First-principles data

15R-ZnS (R3m), at 6 GPa; PBEsol; relative change in volume ΔV/V0: -6.369 %
ordered K0.5Li0.5TaO3 (R32, #155); PBEsol; conduction-band effective mass: 0.48 mₑ
As1 O4 Sb1 (Pnna, #52); r²SCAN; cell volume per atom: 12.7 A^3/atom [observed: As1 O4 Sb1 (P21/m): volume 14.65 Å³/atom (diffraction)]
ordered Si0.75Ge0.25O2 (C2, #5); SevenNet-l3i5 (machine-learned potential); E_f: -2.50 eV atom⁻¹
ordered Hg0.5Zn0.5F2 (Cmmm, #65); HSE06@PBE; calculated direct band gap: 3.531 eV
Al1 Sb1 (F-43m, #216); PBE0; calculated direct band gap: 2.788 eV [observed: smallest direct gap 2.3 eV]
ordered AlAs0.5P0.5 (P-4m2, #115), +1.5% uniaxial strain along [001]; LDA (remark: without LO-TO splitting); highest optical phonon frequency at Γ: 416 cm⁻¹
scheelite-type CeAsO4; r²SCAN (remark: doubtful: it includes the strain energy of another functional's geometry); E_f: -2.59 eV atom⁻¹
As1 Nb1 (I4_1md, #109); PET-OMat-S (machine-learned potential); bulk elastic modulus: 161 GPa [observed: bulk modulus 180 GPa (tetragonal, high-pressure XRD)]
O4 Si1 Ti1 (C2, #5), +1.5% uniaxial strain along [001]; revPBE; E_strain: 0.611 meV/atom; uniaxial stress σ (positive in tension): 0.695 GPa
S1 Se1 Sn1, 2D slab, +1.5% biaxial strain in its plane; LDA; calculated energy gap: 0.85 eV
N2 S1 Zr2 (P6_3/mmc, #194), +2.25% shear strain between [1-100] and [11-20]; PET-MAD-S 1.6 (machine-learned potential); E_strain: 1.030 meV/atom; shear stress σs: 1.055 GPa
GaB3N2P2 (P3m1); PBE0; calculated direct band gap: 1.820 eV
Lu2 Ni1 S6 Si1 (P4/mmm, #123); PBE; calculated energy gap: 0.00 eV
Se3 Sr1 Zr1 (P6_3/mmc, #194), at 1.5 GPa; r²SCAN; a: 7.016 Å; unit cell dimension c: 6.332 Å; ρ: 5.116 g cm⁻³; mean nearest-neighbour distance: 2.832 Å; minimum first-shell coordination distance d_min of Zr: 2.663 Å; d_max from Zr to its first coordination shell: 2.663 Å
NaNbO3 (R3c), +2.4% biaxial strain in the (0001) plane; PBEsol; out-of-plane strain normal to (0001): -1.457 %